Computed values

compound; symmetry; case; method; remark; result; experiment
Mo₃ReS₈; #25; -; r²SCAN+D3(BJ); -; "cell parameter a 3.163 Å; unit cell dimension b 12.28 Å; c lattice constant 5.501 Å; mass density 5.676 g/cm^3; mean nearest-neighbour distance 2.390 Å; shortest bond length from Re to its first coordination sphere 2.362 Å"; -
monoclinic sodium nickelate; -; -; MACE-MPA-0 (machine-learned potential); not the ground state; mean atomic volume 10.3 Å3/atom; volume = 9.98 Å³/atom (diffraction)
PtGe₃Se₃Te; #123; -; MACE-MPA-0 (machine-learned potential); -; heat of formation -0.13 eV per atom; -
SrPbTi₂O₆; #44; ε_[001] = +1.5%, uniaxial; DFT-HSE06; doubtful: it includes the strain energy of another functional's geometry; energy difference ΔE with respect to the unstrained lattice 2.066 meV atom⁻¹; -
Sr2TiPbO6; Fm-3m; on the lattice of Ba2TiPbO6; DFT-PBEsol; -; "minimum optical phonon frequency ω_min at the Γ point (imaginary modes negative) -160.6 cm⁻¹; mean high-frequency relative permittivity 5.875"; -
cubic perovskite rubidium trifluorozincate; #221; (110) biaxial strain, ε∥ = +2%, ε⊥ = 0; PBE+D3; -; electron effective mass 0.45 m_e; -
In₂GaAlO₆; #8; -; DFT-r2SCAN; -; mean atomic volume 11.7 Å3/atom; -
Mg2CdZn2O5; R3m; -1% uniaxial strain along [11-20]; DFT-PBE; -; mean ε_trans 0.333 %; -